Formula & Space group & Case & Theory & Volume [Å^3/atom] & lab value \\
\hline
MgAg2In & Fm-3m & - & DFT-LDA & 17.6 & - \\
manganese monoarsenide & Pnma & -0.5% biaxial strain in the (001) plane & DFT (PBEsol) & 13.6 & - \\
silver niobium oxide & Pm-3m & - & MACE-MPA-0+D3(BJ) (machine-learned potential) & 12.9 & AgNbO3 (Pbcm): volume 12.15 Å³/atom (292 K, diffraction) \\
Cs2AgLaCl6 & Fm-3m & - & RPBE & 35.7 & - \\